* AlZn2MgCa (space group I-4m2, tetragonal), (100) facet, thickness t = 12.6 Å: r²SCAN D(E) averaged from about 0.2 eV below to about 0.2 eV above EF 0.566 states/eV per atom
* CaScCu2Ga2 (space group P-3m1): TASK D(E) averaged from about 0.2 eV below to about 0.2 eV above EF 0.374 states/eV per atom
* Rh5Y4Ca (space group P4/mmm, tetragonal): SevenNet-0 (machine-learned potential) shear modulus (VRH average) 28.93 GPa, E_Hill 78.08 GPa, single-crystal elastic constant C11 126.2 GPa, single-crystal elastic constant C12 69.93 GPa, single-crystal elastic constant C13 66.74 GPa, single-crystal elastic constant C33 120.3 GPa
* MgZnTe2 (space group I-42d), (110) surface, 15.5 Å film: PET-OMat-S (machine-learned potential) surface formation energy 0.27 J/m^2
* Mo2TaN3 (space group P-31m, trigonal), (10-10) facet, thickness t = 8.6 Å: HSE D(E) averaged from about 0.2 eV below to about 0.2 eV above EF 0.389 states/eV per atom
* InAu2La (space group P6_3/mmc, hexagonal): MACE-MPA-0 (machine-learned potential) shear modulus (VRH average) 26.67 GPa, E_Hill 71.31 GPa, single-crystal elastic constant C11 106.1 GPa, single-crystal elastic constant C12 63.79 GPa, single-crystal elastic constant C13 52.68 GPa, single-crystal elastic constant C33 105.9 GPa
* Rh6SrSbAs3 (space group P-6m2, hexagonal), neutral Sr_i center, supercell size: 33 atoms, reference: pure elements: SevenNet-l3i5 (machine-learned potential) E_f 4.64 eV
* Ag5La (space group F-43m, cubic), neutral V_Ag center (6-fold site), supercell of 24 atoms: r²SCAN D(E) averaged from about 0.4 eV below to about 0.4 eV above EF 0.485 states/eV per atom
* Ba2SrWO6 (space group C2/m), (010) surface, 12.0 Å film: r²SCAN+D3(BJ)-ATM surface formation energy 1.05 J/m^2
* CmAs (space group Fm-3m): GGA-PBEsol net magnetic moment μ 3.47 μB/atom
* MnCu3La2Ge4 (space group P-4m2, tetragonal), neutral Mn_Ge center (site 1 of 3), supercell size: 30 atoms, reference: pure elements: WC (remark: doubtful: it includes the strain energy of another functional's geometry) E_f 1.37 eV
* NiY5Se4 (space group I4/m, tetragonal), Br_Se center, 1/12 substitution: rVV10 (remark: doubtful: it includes the strain energy of another functional's geometry) substitution energy E_sub 0.83 eV
* Y5GaAl4 (space group P4/mmm), (110) surface, 10.1 Å film: LDA electron work function 3.57 eV
* MgSc2Zr (space group P4/mmm), Ti substituting for Zr, 1 in 8: HSE substitution energy E_sub 0.36 eV
* Mo2WS5Te, neutral V_S center (site 5 of 5) in a sheet, supercell of 27 atoms: HISS (remark: doubtful) conduction band minimum below the vacuum level 4.03 eV
* GaCo3 (space group I4/mmm, tetragonal), (100) facet, thickness t = 3.6 Å: r²SCAN+rVV10 surface formation energy 2.24 J/m^2
* TaW2CrN4 (space group P1), neutral W vacancy (site 2 of 2), 32-atom cell: HSE D(E) averaged from about 0.4 eV below to about 0.4 eV above EF 0.123 states/eV per atom, spin polarisation in the vicinity of the Fermi level 7.90 %, net magnetic moment of the simulation cell (spin only) 0.266 μ_B, maximum site-projected spin moment 2.779 μ_B
* D024 Pt3Ti: r²SCAN+D3(BJ)-ATM+SOC atomic volume 15.0 Å3/atom; vs measured: Pt3Ti (P-3m1): volume 14.61 Å³/atom (diffraction)
* Cd4FeOSe4 (space group I-4), neutral H interstitial, 30-atom cell, from the pure elements: MS-B86bl (remark: doubtful: it includes the strain energy of another functional's geometry) E_f 0.60 eV
* Pb2CdSnSe4 (space group R3m), (11-20) surface, 8.4 Å film: r²SCAN conduction band minimum below the vacuum level 3.53 eV
* Ag2CuFr3Sb2 (space group C2/m, monoclinic): AM05 calculated Eg 1.18 eV
* tetrapotassium cadmium hexachloride (space group R-3c, rhombohedral), Hg_Cd center, 1/4 substitution: HSE calculated largest gap near EF 4.604 eV, calculated HOMO-LUMO gap 4.604 eV
* Ru6V5Mg, slab model of the (001) surface, ~13 Å slab cut parallel to {110} of the cubic parent structure, with Fe occupying the outermost Ru sites: GGA-PBEsol (remark: doubtful) avg. NN distance rNN 2.473 Å, vertical distance between the top and bottom atoms 10.50 Å, substituent–host nearest-neighbor distance in the film 2.302 Å
* TaCs2SI5 (space group I4mm, tetragonal), P_S center, 1/4 substitution: DD-RSH-CAM net magnetic moment of the simulation cell (spin only) 1 μ_B, maximum site-projected spin moment 0.286 μ_B
* HfSe5 (space group Cmcm, orthorhombic), neutral V_Hf center, supercell of 36 atoms: HSE06+D3(BJ) (remark: doubtful: the moment doesn't fit the electron count, so bands are partly filled on this k-mesh) calculated largest gap near EF 0.349 eV, calculated HOMO-LUMO gap 0.000 eV, net magnetic moment of the simulation cell (spin only) 1 μ_B, maximum site-projected spin moment 0.207 μ_B
* Rh2MoZr3 (space group P4/mmm, tetragonal), neutral V_Rh center, supercell size: 24 atoms, reference: pure elements: rVV10 (remark: doubtful: it includes the strain energy of another functional's geometry) E_f 2.52 eV
* Sc6ZnTe2 (space group P-62m), (10-10) surface, 20.0 Å film: HISS (remark: doubtful: it includes the strain energy of another functional's geometry) surface formation energy 0.85 J/m^2
* Mo4Ta (space group I4/mmm, tetragonal), W_Mo center (8-fold site), 1/20 substitution: LDA (remark: doubtful: it includes the strain energy of another functional's geometry) substitution energy E_sub -0.02 eV
* Al4GaN5 (space group I-4, tetragonal), (100) facet, thickness t = 10.4 Å: GGA-PBEsol VBM depth below vacuum 5.74 eV
* Hg3MnSe4 (space group P-43m, cubic), Fe_Mn center, 1/4 substitution: PBEsol+DMFT largest long-lived d-shell local moment in the paramagnetic state 4.537 μ_B, max. instantaneous d moment 4.579 μ_B
* In6Cu6La (space group C2/m, monoclinic), Pb_In center (site 2 of 3), 1/12 substitution: HSE D(E) averaged from about 0.4 eV below to about 0.4 eV above EF 0.239 states/eV per atom
* Al2In5P5Sb2 (space group R3m, rhombohedral): TPSS (remark: doubtful: it includes the strain energy of another functional's geometry) formation energy per atom -0.18 eV per atom